ZnSe [I-43m]
functional: HSE06
strong optical absorption onset E_onset at 10 μm⁻¹: 3.765 eV
reflectivity R(λ = 589 nm): 16.53 %
refractive index at 589 nm: 2.370
extinction coefficient k at 589 nm: 0.000
refractive index at 193 nm: 2.776
extinction coefficient k at 193 nm: 1.708
observed: ZnSe (F-43m): refractive index = 2.4462 (polycrystal, at 2000 nm, 293 K)

rhombohedral VAgF6 [R-3]
functional: HSE06
calculated minimum direct band gap: 2.165 eV

triclinic C11H13ClN2O [P-1], ε_[100] = +0.5%, uniaxial
functional: r2SCAN+D4
remark: doubtful
directionally averaged hole effective mass (harmonic mean): 5.467 m0

orthorhombic Cu2LaAsP [Cmmm]
functional: PBEsol
V/N: 17.3 Å³/atom

tetragonal AgLaF4 [P4/mmm]
functional: PBEsol
static dielectric constant ε0: 10.3

tetragonal AgK5O2Se [P4/mmm], ε_[001] = +2%, uniaxial
functional: PBEsol
V/N: 28.0 Å³/atom

BaIrPtS6 [P312]
functional: MACE-MPA-0 (machine-learned potential)
V/N: 25.7 Å³/atom

NiAs-type MgTe [P6_3/mmc]
functional: PBEsol
calculated minimum direct band gap: 1.952 eV
observed: MgTe (zincblende, F-43m): band gap = 3.4 eV (direct, low temperature)